First-principles data

Crystal & Symmetry & Case & Method & Remark & Result & experimental value \\
\hline
Al₃Ga₃S₃Se₂Te & No. 157 & - & HSE06+D3(BJ) & - & volume 23 Å³ per atom & - \\
AlPS₄ & No. 82 & - & OFR2 & doubtful & hole mass (harmonic mean over directions) 0.967 m_e & - \\
NbSi & No. 225 & - & r2SCAN & - & density of states within about 0.2 eV of the Fermi level 0.640 states/eV per atom; mean Fermi velocity 5.802 10⁵ m/s; Drude plasma energy (mean over directions) 5.893 eV; resistivity times mean free path, ρλ (mean over directions) 8.510 10⁻¹⁶ Ω m²; energy relative to the Cmcm structure 374.0 meV/atom & - \\
Mg2Al3GaO8 & Cm & - & optB88-vdW & - & energy of formation -3.0 eV per atom & - \\
SrIr2P2 & P3221 & - & r2SCAN & - & lowest optical phonon at the zone centre (negative if imaginary) 97.83 cm⁻¹ & - \\
Lu2Ge2O7 & C2/m & - & SevenNet-l3i5 (machine-learned potential) & - & lowest optical phonon at the zone centre (negative if imaginary) -36.04 cm⁻¹ & - \\
Cu₄ErZn & No. 216 & - & HISS & - & computed band gap 0.0 eV & - \\
Al₃Nb₂Pt & No. 194 & - & PET-OMat-S (machine-learned potential) & - & shear modulus (Hill average) 98.14 GPa; Young's modulus (Hill average) 243.8 GPa; elastic constant C11 285.2 GPa; elastic constant C12 81.89 GPa; elastic constant C13 94.84 GPa; elastic constant C33 306.2 GPa & - \\
Al₂GaP₃ & No. 44 & under biaxial strain of +1% in the (001) plane & PBEsol & - & longest distance from Al to its first shell of neighbours 2.375 Å; strain normal to the (001) plane -1.000 % & - \\
Al₂GaP₂Sb & No. 44 & at the lattice parameters of GaAl₂P₂As & LAK & - & computed smallest direct gap 1.302 eV & - \\
InN₂Sc & No. 166 & - & r2SCAN & - & energy of formation -1.1 eV per atom & - \\
AuCd-type NbPt & - & [010]–[001] shear strain: +5.4% & HSE06 & - & density of states within about 0.2 eV of the Fermi level 0.620 states/eV per atom; mean Fermi velocity 5.044 10⁵ m/s; energy relative to the unstrained cell 8.841 meV/atom; shear stress 3.020 GPa & - \\
Al₃BN₂P₂ & No. 115 & - & MS2 & doubtful & hole mass (harmonic mean over directions) 0.458 m_e & - \\
Cs₂H₆InNa & No. 225 & at 1.5 GPa & r2SCAN & - & static permittivity 9 & - \\
cubic O₂Zr & - & - & HSE06 & without LO-TO splitting & top optical phonon 580 cm⁻¹ & O2Zr (monoclinic, P21/c): highest zone-centre phonon 753 cm⁻¹ (powder, Raman spectroscopy) \\
GeRu₂Ti & No. 225 & - & LDA & - & density of states within about 0.2 eV of the Fermi level 0.050 states/eV per atom & - \\
C₃CrMoW & No. 174 & - & PET-OMat-S (machine-learned potential) & - & energy of formation -0.1 eV per atom & - \\
CdSb₂ & No. 98 & under biaxial strain of +1.5% in the (110) plane & PBEsol & - & lowest optical phonon at the zone centre (negative if imaginary) 34.10 cm⁻¹ & - \\
NbW2Mo & Fm-3m & - & PET-MAD-S 1.6 (machine-learned potential) & - & lowest optical phonon at the zone centre (negative if imaginary) 144.1 cm⁻¹ & - \\
hexagonal B₂Hf & - & - & rev-vdW-DF2 & - & lowest optical phonon at the zone centre (negative if imaginary) 437.2 cm⁻¹ & - \\
LiORb & No. 216 & - & vdW-DF-cx & - & mean electron mass 0.40 electron masses & - \\
greenockite (CdS) & - & uniaxial strain ∥ [0001]: +2%, transverse dimensions constant & AM05 & - & energy relative to the unstrained cell 2.404 meV/atom; uniaxial stress, positive in tension 1.848 GPa & - \\
Au₂Sr & No. 227 & - & WC & doubtful: it includes the strain energy of another functional's geometry & energy of formation -0.6 eV per atom & - \\
F₆LiOs & No. 149 & - & GAM & - & elastic constant C44 12.08 GPa; largest spin moment on one atom 2.199 μB; Poisson's ratio (Hill average) 0.276; longitudinal speed of sound in a polycrystal 3.074 km/s; transverse speed of sound in a polycrystal 1.709 km/s; elastic Debye temperature 242.3 K & - \\